[MACE-MPA-0 (machine-learned potential)] Al2 Ge1 O7 Si1 [Cm]: bulk modulus = 161 GPa
[PET-OMat-S (machine-learned potential)] PtMg2 [Fm-3m]: bulk modulus = 74 GPa
[rVV10] As2 Pb1 S2 Te2 [R3̄m]: bulk modulus = 40 GPa
[DFT (r2SCAN)] epsilon-ZrH₂: bulk modulus = 139 GPa [expt.: bulk modulus = 125 GPa]
[PET-OMat-S (machine-learned potential)] YInN2 [P-3m1]: bulk modulus = 155 GPa
[DFT (PBEsol)] Sn [Fd-3m], at 8 GPa: bulk modulus = 79 GPa [expt.: Sn (diamond cubic (alpha), Fd-3m) at ambient pressure: bulk modulus = 43 GPa]
[PET-OMat-S (machine-learned potential)] Bi1 Fe2 O6 Ti1 [R3]: bulk modulus = 139 GPa
[DFT (PBE)] Sc3AlN4 [Pm-3m]: bulk modulus = 204 GPa
[SevenNet-l3i5 (machine-learned potential)] Co5 Pt1 Ti4 [P4/mmm]: bulk modulus = 170 GPa
[PET-OMAD-S (machine-learned potential)] Hg2SSe [Cm]: bulk modulus = 53 GPa
[DFT (PBEsol)] NbMnCoIn [F-43m]: bulk modulus = 205 GPa
[MACE-MPA-0 (machine-learned potential)] Cu1 In1 O6 Ta2 [R32]: bulk modulus = 112 GPa
[MEAM (force field)] CrFe2Co2Ni7 [P-4m2]: bulk modulus = 190 GPa
[SevenNet-l3i5 (machine-learned potential)] Mo1 N3 Ta2 [P6̄m2]: bulk modulus = 332 GPa
[DFT (PBEsol)] Al1 Na1 Si1 [P4/nmm]: bulk modulus = 42 GPa
[SevenNet-l3i5+D3(BJ) (machine-learned potential)] Ga1 In1 P2 [P3m1]: bulk modulus = 64 GPa
[PET-OMat-S (machine-learned potential)] Cd2 Mn1 O6 Zn3 [P3m1]: bulk modulus = 106 GPa
[rVV10] 1T-SnSe2 [P-3m1]: bulk modulus = 35 GPa
[DFT (PBE)] CaZnO2 [P3m1], at 0.5 GPa: bulk modulus = 92 GPa
[PBE+D3(BJ)] rock-salt LuS [Fm-3m]: bulk modulus = 115 GPa
[MACE-MPA-0 (machine-learned potential)] NbMo7N8 [P3m1]: bulk modulus = 366 GPa
[Stillinger-Weber (force field)] Cd3 S4 Se1 Zn2 [R3m]: bulk modulus = 72 GPa
[MACE-MPA-0+D3(BJ) (machine-learned potential)] PbBi2TiO6 [R3]: bulk modulus = 78 GPa
[PET-OMAD-S (machine-learned potential)] Al1 As2 Ga2 Sb1 [P3m1]: bulk modulus = 58 GPa